First-principles data

We ran DFT-PBEsol on trigonal NaTlS (space group P3m1) (remark: without LO-TO splitting) and found that its highest Γ-point phonon frequency is 214 cm⁻¹. We ran DFT-r2SCAN on monoclinic In$_{4}$Al$_{4}$P$_{3}$As$_{5}$ (space group Cm) and found that its lattice parameter along the a axis is 13.60 Å, its cell parameter along the b axis is 4.099 Å, its c-axis length is 14.27 Å, its density is 4.386 g/cm^3, its average nearest-neighbor distance is 2.469 Å and its angle β between the conventional lattice vectors a and c is 100.1 °. We ran DFT-PBEsol on cubic HgTl (space group Pm$\bar{3}$m) (remark: doubtful) and found that its heat-capacity-weighted average of the mode Grüneisen parameters at 300 K is 2.571. We ran HISS on orthorhombic Ti$_{5}$Ga (space group Cmmm) (+2% uniaxial strain along [001]) and found that its density of electronic states g(E) within roughly 0.2 eV on either side of the Fermi level is 0.875 states/eV per atom. We ran DFT-r2SCAN on tetragonal RuIrCu (space group P4/nmm) and found that its ρλ along the c-axis is 12.31 10⁻¹⁶ Ω m². We ran DFT-HSE06 on FeCo2Ga (space group Fm-3m) and found that its net spin moment is 1.56 μB per atom. In experiments on it, the saturation moment per atom is 1.292 μB. We ran LDA+SOC on rhombohedral PbSn (space group R$\bar{3}$m) and found that its density of electronic states g(E) within roughly 0.2 eV on either side of the Fermi level is 0.150 states/eV per atom. We ran MS0 on CaZn (space group P4/mmm) (on the lattice of EuZn) and found that its computed VBM–CBM gap is 0.00 eV. We ran DFT-PBEsol on cubic MgTiRuIr (space group F$\bar{4}$3m) (+2% biaxial strain in the (111) plane, other dimensions held) and found that its lowest optical phonon frequency at Γ (imaginary shown as negative) is 145.4 cm⁻¹. We ran DFT-r2SCAN on platinum (+1% uniaxial strain along [111]) and found that its ρ(300 K) is 10.2 μΩ-cm. Experimentally, unstrained Pt (Fm-3m) has a resistivity of 10.6 μΩ cm (bulk). We ran HSEsol on KGaSiSeS3 (space group P1) and found that its m$_{e}$* is 0.46 m_0. We ran DFT-r2SCAN on chalcopyrite silver aluminium sulfide (space group I$\bar{4}$2d) and found that its orientationally averaged electronic relative permittivity ε$_{r}$,∞ is 5.263, its long-wavelength index of refraction (isotropic average) is 2.294 and its birefringence Δn (n$_{e}$ − n$_{o}$) is -0.076. In experiments on AgAlS2 (I-42d), the refractive index is 2.3 (chalcopyrite).